beta-NaFeO2-type ZnGeN2 by PBE → E_f -0.18 eV atom⁻¹
IrCu in P-6m2, (11-20) surface, 8.0 Å film by LDA → electronic density of states near the Fermi level (within about 0.2 eV) 1.072 states/eV per atom
rhombohedral In2CS in R3m, No. 160, (11-20)-oriented surface, 5.8 Å film by PBE → CBM depth below vacuum 4.36 eV
MgCd4Se3Te2 in Cm, neutral Se vacancy (next to 4 Cd), 30-atom cell by PBE0@PBE → computed largest gap near EF 2.757 eV, computed highest occupied to lowest unoccupied eigenvalue gap 2.757 eV
rhombohedral CrBr3 by r2SCAN → largest atomic spin magnetic moment 3.046 μB [experiment: ordered moment = 2.83 μB (rhombohedral BiI3 type, for Cr, polarized neutron diffraction)]
tetragonal CuPt in P4/mmm, No. 123, (110)-oriented surface, 3.9 Å film by PBEsol → electronic density of states near the Fermi level (within about 0.2 eV) 1.143 states/eV per atom
monoclinic ordered Sn0.5Si0.5Ge4C in Cm, No. 8 by PET-OMat-S (machine-learned potential) → bulk elastic modulus 71 GPa
hexagonal HgO, substitutional Cl impurity at the O site, under -0.75% of biaxial strain in the (0001) plane, 1 in 12 by PBE+D3(BJ) → substitution energy E_sub 0.70 eV
monoclinic AgPS3 in C2/m, No. 12, neutral P vacancy defect, 30-atom cell, from the pure elements by PBEsol → E_f 1.83 eV
A15 Nb3Ga in Pm-3n by PW91 → electronic density of states near the Fermi level (within about 0.4 eV) 1.308 states/eV per atom
tetragonal CaMgF4 in P4/mmm, No. 123 by PET-MAD-S 1.6 (machine-learned potential) → average volume per atom 11.7 Å^3/atom
triclinic Li2CuW2O8 in P-1, No. 2 by r2SCAN → average volume per atom 10.7 Å^3/atom [experiment: volume = 10.64 Å³/atom (diffraction)]
Ti2Se3Te in P3m1, As substituting for Se (site 3 of 3), 1 in 12 by rev-vdW-DF2 → substitution energy E_sub 1.42 eV
hexagonal Hf4Zr3Al in P-6m2, No. 187 by SevenNet-0 (machine-learned potential) → Debye temperature ΘD from the average sound velocity 139.9 K
TaS2, substitutional In impurity at the Ta site in a sheet, 14.3% In by PBE → thickness d from the bottommost to the topmost atom 3.042 Å, mean distance between the dopant and its 6 nearest neighbours 2.600 Å, relative variation of the area per atom 4.946 %
orthorhombic HfNbVTiO8 in Pmmm, No. 47 by HSE06 → computed energy gap 0.00 eV
monoclinic ordered Al0.25In0.75P0.25As0.5Sb0.25 in Pm, No. 6 by PBE → max. Γ phonon freq. (computed cell) 387.5 cm^-1, ΔE_mix vs. Pmm2 In4PAs2Sb and Pmm2 Al4PAs2Sb 7.126 meV/atom
Mg3ZnIn2 in P-62m, (010) surface, 14.9 Å film by PBE → mean nearest-neighbour (NN) spacing 2.994 Å, slab thickness d between the centres of the outermost atoms 13.14 Å, shortest interatomic distance 2.909 Å
tetragonal CsOs2O6 in I4_1/amd, No. 141, substitutional Cl impurity at the O site, 1 in 24 by PBE → electronic density of states near the Fermi level (within about 0.4 eV) 0.530 states/eV per atom
monoclinic YZnSiN3 in Cc, No. 9 by PET-OMat-S (machine-learned potential) → VRH shear modulus G 68.80 GPa, aggregate Young's modulus Y (VRH) 179.2 GPa, Poisson's ratio from the Hill-averaged bulk and shear moduli 0.303, isotropic aggregate VP 7.030 km/s, transverse acoustic velocity vT in polycrystalline form 3.740 km/s, Debye temperature ΘD from the average sound velocity 534.3 K
monoclinic Nb4V2C3 in C2/m, No. 12, (110)-oriented surface, 6.0 Å film by r2SCAN (remark: doubtful: it includes the strain energy of another functional's geometry) → surface formation energy 3.21 J/m²
Ge2Si7C3 in Cm, neutral Si vacancy (site 7 of 7), 36-atom cell, from the pure elements by MS2 (remark: doubtful: it includes the strain energy of another functional's geometry) → E_f 3.59 eV
orthorhombic Ca3GeO in Imma, No. 74, neutral O vacancy defect, 30-atom cell by r2SCAN → average outward movement of the atoms coordinating the defect site 0.055 Å, max. displacement of host atoms 0.090 Å
rhombohedral CsSbF6 in R-3, No. 148, (11-20)-oriented surface, 12.2 Å film by revPBE+D3 → CBM depth below vacuum 4.62 eV